Simulation summary

B1WC predicts that Mg3Zn3S2Se2Te2 in P1 has a calculated VBM–CBM gap of 2.2 eV.
When unstrained BeSe (F-43m) is measured, the band gap is 4.2 eV. DFT-LDA gives beryllium selenide in P42/mnm, tetragonal (-1% [001] uniaxial strain) a calculated VBM–CBM gap of 2.7 eV.
When TiSi2 (Fddd) is measured, the band gap is 0 eV (a metal, no gap). HISS gives C54-titanium disilicide a calculated VBM–CBM gap of 0.0 eV.
HSE06 hybrid DFT gives ordered In0.25Al0.5Ga0.25P0.75As0.25 in Amm2, orthorhombic a calculated VBM–CBM gap of 2.0 eV.
DFT-LDA gives Si4GeSn3 in P2 (-1.2% uniaxial strain along [001]) a calculated VBM–CBM gap of 0.0 eV.
HSE06 hybrid DFT gives Ta3W2Co in P4/mmm, tetragonal (with the lattice vectors of Ta3W2Mo) a calculated VBM–CBM gap of 0.0 eV.
When KYS2 (R-3m) is measured, the band gap is 4.01 eV (doped, band edge in photoluminescence excitation). HSE06 hybrid DFT gives KYS2 in P-3m1, trigonal a calculated VBM–CBM gap of 3.4 eV.
HSE06 hybrid DFT gives wurtzite-derived Zn3MoN4 (biaxially strained by -3% in the (001) plane) a calculated VBM–CBM gap of 3.2 eV.